{"compound": "ordered In0.5Al0.5N", "space_group": "P3m1", "system": "-0.5% uniaxial strain along [0001]", "method": "GGA-PBEsol", "remark": "doubtful", "static dielectric constant": 10.9}
{"compound": "W4Se5Te3", "space_group": "P3m1", "system": "-3.6% biaxial strain in the (0001) plane, other dimensions held", "method": "PBE+D3(BJ)", "mean distance to the nearest neighbour [Å]": 2.565, "shortest distance from Se to its first shell of neighbours [Å]": 2.517, "longest distance from Se to its first shell of neighbours [Å]": 2.528}
{"compound": "ordered MoS1.5Se0.5", "space_group": "C2/m", "system": "-0.8% biaxial strain in the (100) plane", "method": "PBE+D3(BJ)", "lattice constant a [Å]": 25.21, "lattice constant b [Å]": 3.154, "lattice constant c [Å]": 5.459, "density [g/cm³]": 5.742, "mean distance to the nearest neighbour [Å]": 2.414, "shortest distance from S to its first shell of neighbours [Å]": 2.391}
{"compound": "Hf5CN4", "space_group": "R-3m", "system": "+1.5% uniaxial strain along [1-100], other dimensions held", "method": "GGA-PBE", "calculated band gap [eV]": 0.00}
{"compound": "In6P5As", "space_group": "Pm", "method": "GFN1-xTB (tight binding)", "lowest optical phonon at the zone centre (negative if imaginary) [cm⁻¹]": 32.18}
{"compound": "ruthenium", "space_group": "Fm-3m", "method": "SCAN", "density of states within about 0.2 eV of the Fermi level [states/eV per atom]": 1.005, "mean Fermi velocity [10⁵ m/s]": 7.141}
{"compound": "Ga2Mo3Ta3C4", "space_group": "P3m1", "method": "PET-OMat-S (machine-learned potential)", "shear modulus (Hill average) [GPa]": 118.8, "Young's modulus (Hill average) [GPa]": 300.2, "elastic constant C11 [GPa]": 355.4, "elastic constant C12 [GPa]": 119.8, "elastic constant C13 [GPa]": 157.8, "elastic constant C33 [GPa]": 318.9}
{"compound": "CrMnSr2O6", "space_group": "P4/mmm", "method": "PET-OMat-S (machine-learned potential)", "elastic constant C44 [GPa]": 105.3, "Poisson's ratio (Hill average)": 0.254, "longitudinal speed of sound in a polycrystal [km/s]": 6.822, "transverse speed of sound in a polycrystal [km/s]": 3.919, "elastic Debye temperature [K]": 572.5}
{"compound": "Ga3AlAs3Sb", "space_group": "P3m1", "system": "+2.4% biaxial strain in the (10-10) plane, other dimensions held", "method": "GGA-PBEsol", "calculated band gap [eV]": 0.00}
{"compound": "lithium bismuthate", "space_group": "R-3c", "system": "on the lattice of LiNbO3", "observed": "unstrained LiBiO3 (Pccn): optical gap = 1.63 eV (diffuse reflectance)", "method": "HSE06@PBE", "calculated band gap [eV]": 2.27}
{"compound": "NbHfO4", "space_group": "P-4m2", "system": "+2% uniaxial strain along [001]", "method": "GGA-PBEsol", "lattice constant a [Å]": 3.535, "lattice constant c [Å]": 5.136, "density [g/cm³]": 8.678, "mean distance to the nearest neighbour [Å]": 2.039, "shortest distance from Hf to its first shell of neighbours [Å]": 2.050, "longest distance from Hf to its first shell of neighbours [Å]": 2.050}
{"compound": "Al6CoRhRu4", "space_group": "P4mm", "system": "+1.5% biaxial strain in the (001) plane", "method": "PET-OMat-S (machine-learned potential)", "volume [Å³ per atom]": 13.5}
{"compound": "tetragonal perovskite BTO", "observed": "highest zone-centre phonon = 520 cm⁻¹ (tetragonal perovskite, powder, 300 K, Raman spectroscopy)", "method": "RPBE+U", "remark": "without LO-TO splitting", "highest zone-center phonon frequency [cm⁻¹]": 586}
{"compound": "TiVSi4", "space_group": "F222", "system": "-1.2% biaxial strain in the (100) plane", "method": "PET-OMat-S (machine-learned potential)", "energy relative to the unstrained cell [meV/atom]": 5.013, "mean in-plane stress, positive in tension [GPa]": -5.035}
{"compound": "Y3LaN4", "space_group": "Cmmm", "system": "-1% biaxial strain in the (001) plane", "method": "GGA-PBEsol", "volume [Å³ per atom]": 15.0}
{"compound": "AlSbO4", "space_group": "P3221", "method": "HSE06@PBE", "calculated smallest direct gap [eV]": 4.556}